LDA run on NiAsSe3 (space group C2/m) finished: mean density of states in a window of roughly ±0.2 eV centred on E_F = 0.607 states/eV per atom
SevenNet-0 (machine-learned potential) run on Co3NiC2 (space group Pm, no. 6), -1.2% (001) biaxial strain finished: total energy per atom referenced to zero strain = 1.768 meV per atom, mean in-plane stress (negative in compression) = -2.529 GPa
HSE03 run on MgZnBi4O12 (space group Pm, no. 6), +0.8% (001) biaxial strain finished: calculated bandgap energy = 0.8 eV
GGA-PBE run on TaS2, sheet finished: mean density of states in a window of roughly ±0.2 eV centred on E_F = 0.524 states/eV per atom, mean in-plane stiffness (2D Young's modulus) = 90.91 N/m
LDA run on C (space group Fd-3m, no. 227) finished: cell volume per atom = 6 Å3/atom; vs measured: volume = 5.67 Å³/atom (293 K, diffraction)
PET-OMAD-S+D3(BJ) (machine-learned potential) run on W2Mo2SSe7 (space group P3m1, no. 156), -2.4% (0001) biaxial strain finished: total energy per atom referenced to zero strain = 17.39 meV per atom, mean in-plane stress (negative in compression) = -6.530 GPa
GGA-PBE run on CuInS2 (space group P63/mmc) finished: compression modulus = 57 GPa; vs measured: CuInS2 (I-42d): bulk modulus = 75 GPa
MACE-MPA-0 (machine-learned potential) run on Pd4Bi3Sb (space group P-6m2, no. 187) finished: VRH shear modulus G = 24.04 GPa, Hill-averaged Young's modulus = 65.92 GPa, second-order elastic constant C11 = 112.6 GPa, second-order elastic constant C12 = 81.16 GPa, second-order elastic constant C13 = 64.94 GPa, second-order elastic constant C33 = 120.5 GPa
GGA-PBEsol run on CoZnS2 (space group Cm, no. 8) finished: maximum site-projected spin moment = 1.627 μ_B
MACE-MPA-0 (machine-learned potential) run on Al4NPAs2 (space group Cm), -1.5% biaxial strain in the (001) plane finished: cell volume per atom = 19 Å3/atom
GGA-PBE run on HfTiO4 (space group I41md, no. 109) finished: cell volume per atom = 12 Å3/atom
CHGNet 0.3.0 (machine-learned potential) run on WN (space group P63mc, no. 186), pressure: 8 GPa (remark: without LO-TO splitting) finished: highest-frequency Γ mode without LO–TO splitting = 526 cm-1
r²SCAN run on delta-MoC finished: mean density of states in a window of roughly ±0.2 eV centred on E_F = 0.616 states/eV per atom, mean Fermi velocity ⟨v_F⟩ = 6.118 10⁵ m/s
GGA-PBEsol run on cubic Laves phase ZrZn2 finished: density = 7.622 g/cm^3, mean distance to the closest neighbouring atom = 2.725 Å, a = 7.287 Å, ⟨d⟩ from the Zr site to its 16 NNs = 3.055 Å; vs measured: density = 7.16 g/cm³ (cubic), a = 7.397 Å (diffraction)
GGA-PBEsol run on Hg3InGa2C3 (space group P-62m, no. 189) finished: E_form = 0.7 eV per atom
LDA run on In2GaPAs2 (space group Cm, no. 8), -1% (001) biaxial strain finished: cell volume per atom = 25 Å3/atom
GGA-PBEsol run on Co2NiPt (space group I4/mmm, no. 139) finished: cell volume per atom = 12 Å3/atom
SevenNet-0 (machine-learned potential) run on LaFeSi (space group P4/nmm), -4.5% uniaxial strain along [001], other dimensions held finished: total energy per atom referenced to zero strain = 10.24 meV per atom, stress along the uniaxial loading direction (positive for tension) = -3.757 GPa
GGA-PBE run on FeBr2, 2D form, under an in-plane biaxial strain of +4% finished: total magnetic moment per atom = 1.3 μ_B/atom
PBE0@PBE run on CaSnO2 (space group P4mm, no. 99) finished: calculated minimum direct band gap = 2.925 eV
GGA-PBE run on PdNi3Si4 (space group Pm) finished: cell volume per atom = 13 Å3/atom
LDA run on Sc4InGaN6 (space group C2/m, no. 12) (remark: doubtful) finished: hole effective mass (harmonic mean over directions) = 0.534 m₀
GGA-PBE run on Al2B3N3P2 (space group Cm), at 5 GPa finished: calculated minimum direct band gap = 1.514 eV
r²SCAN run on Na2Sb4O11 (space group R-3c, no. 167), +2% (10-10) biaxial strain finished: cell volume per atom = 12 Å3/atom
PET-OMat-S (machine-learned potential) run on Cd2Bi (space group P6/mmm, no. 191) finished: softest optical mode frequency at q = 0 (negative if unstable) = -36.48 cm-1
GGA-PBEsol run on Mo3Ru3Al5 (space group Cm, no. 8) finished: mean density of states in a window of roughly ±0.4 eV centred on E_F = 0.729 states/eV per atom
rigid-ion Morse (force field) run on Sc2O3 (space group R-3, no. 148) finished: second-order elastic constant C44 = 75.03 GPa, ν_H = 0.271, aggregate compressional wave velocity V_P = 8.743 km s⁻¹, shear sound speed (polycrystalline) = 4.899 km s⁻¹, Debye temperature derived from elastic moduli = 701.8 K; vs measured: Sc2O3 (Ia-3): Poisson's ratio = 0.288 (polycrystal, 99.8% dense, ultrasonic pulse-echo), longitudinal speed of sound = 8.8 km/s (at room temperature, by ultrasonic pulse-echo, on a polycrystal), transverse speed of sound = 4.801 km/s (polycrystal, 99.8% dense, ultrasonic pulse-echo)
GGA-PBE run on TiTaSiGe (space group Pmmm), +2% uniaxial strain along [100] finished: a = 3.687 Å, cell length b = 4.654 Å, unit-cell parameter c = 7.486 Å, density = 8.520 g/cm^3, mean distance to the closest neighbouring atom = 2.612 Å, minimum first-shell coordination distance d_min of Ge = 2.596 Å
GLLB-SC run on GaAl3As4 (space group Cm, no. 8), +3% [001]/[010] shear strain finished: electron effective mass m* = 0.16 m₀
GGA-PBEsol run on TeMoO6 (space group P4/mmm, no. 123), pressure: 3 GPa finished: a = 3.777 Å, unit-cell parameter c = 7.548 Å, density = 4.927 g/cm^3, mean distance to the closest neighbouring atom = 1.882 Å, minimum first-shell coordination distance d_min of Mo = 1.871 Å, distance from Mo to its farthest first-shell neighbor = 1.889 Å
GGA-PBEsol run on Sr2HfMnO6 (space group P4/mmm, no. 123), -3% axial strain along [001] at fixed cross-section (remark: not the ground state) finished: maximum site-projected spin moment = 2.740 μ_B
GGA-PBEsol run on cubic SrVO3 (remark: doubtful: the k-mesh, or the interpolation on it, may be too coarse) finished: DOS spin polarization near E_F = 12.02 %, maximum site-projected spin moment = 0.293 μ_B